DFT results

compound  space group  functional  remark  formation energy [eV atom⁻¹]  lab value
CdO₆SeSr₂  No. 225  SevenNet-0 (machine-learned potential)  -  -1.73  -
Sr2AgTl  P21/m  BEEF-vdW  -  -0.31  -
SrO  P63/mmc  DFT-r2SCAN  -  -2.93  SrO (Fm-3m): formation enthalpy -592 kJ/mol, or -3.068 eV/atom (298 K, Kubaschewski thermochemical tables)
CdP₂Sn  No. 115  DFT (LDA)  doubtful: it includes the strain energy of another functional's geometry  -0.06  CdP2Sn (I-42d): formation enthalpy -89.8 kJ/mol